Simulation summary

Q: What does vdW-DF give for cubic perovskite lead metagermanate?
A: The bulk modulus K is 122 GPa.
Experimentally, it has a bulk modulus of 196 GPa (powder, Birch-Murnaghan fit to diamond-anvil-cell P-V data).

Q: What does DFT (r2SCAN) give for orthorhombic CrMnO₄ (space group Cmcm, orthorhombic) (remark: not the ground state)?
A: The lattice constant a is 5.561 Å.
Measurements on it find a = 5.588, b = 8.457, c = 6.521 Å (298 K, diffraction, on the paper's own axes).

Task: estimate the hybrid DFT (HSE06) result for a Ta dopant on an Ag site (Ta_Ag) in chalcopyrite silver aluminium sulfide (space group I4̄2d, tetragonal) (substitution level 1/10).
Answer: lattice constant a 5.750 Å, unit-cell edge length c 10.31 Å, mean dopant–neighbour distance over the 4 closest atoms 2.510 Å and lattice volume change on a per-atom basis -0.416 %

Q: What does GAM give for tetragonal Sr₃Pt₄Al₄ (space group I4̄2m, tetragonal)?
A: The mean density of states in a window of roughly ±0.4 eV centred on EF is 0.438 states/eV per atom.

Task: estimate the MS0 result for a Se dopant on a P site (Se_P) (next to 4 In) in monoclinic ordered In₀.₈₇₅Al₀.₁₂₅P₀.₂₅Sb₀.₇₅ (space group Pm, monoclinic) (substitution level 1/4) (remark: doubtful: it includes the strain energy of another functional's geometry).
Answer: energy of substitution -0.21 eV

Task: estimate the DFT (r2SCAN) result for a neutral Si vacancy (V_Si) (site 6 of 8) in monoclinic Pt₅Ni₃Si₈ (space group Pm, monoclinic) (pure-element reservoirs, 32-atom supercell).
Answer: ΔEf 0.77 eV

Q: What does PET-OMat-S (machine-learned potential) give for tetragonal K₂MnCl₄Br₂ (space group I4/mmm, tetragonal) (remark: without LO-TO splitting)?
A: The maximum zone-center phonon frequency (no LO-TO splitting) is 332 cm^-1.

Q: What does MACE-MPA-0 (machine-learned potential) give for VNi3 (space group P63/mmc)?
A: The formation energy per atom is -0.24 eV atom⁻¹.

Q: What does HISS give for a sheet of HfZrTi2S8?
A: The electron affinity (EA) is 5.37 eV.

Q: What does DFT (PBEsol) give for Pt8Te (space group I4/mmm) (remark: without LO-TO splitting)?
A: The maximum zone-center phonon frequency (no LO-TO splitting) is 160 cm^-1.

Task: estimate the DFT (r2SCAN) result for Al substituting for Si (site 1 of 3) in Co2MoSi3 (space group R3m) (1 in 12).
Answer: lattice constant a 3.819 Å, unit-cell edge length c 19.09 Å, mean dopant–neighbour distance over the 10 closest atoms 2.593 Å and lattice volume change on a per-atom basis 0.899 %

Task: estimate the DFT (PBEsol) result for a neutral Au vacancy (V_Au) in tetragonal Fe₂RhAu (space group P4/mmm, tetragonal) (32 atoms per supercell).
Answer: average outward breathing displacement of the defect's nearest neighbours -0.069 Å and largest displacement of a host atom 0.069 Å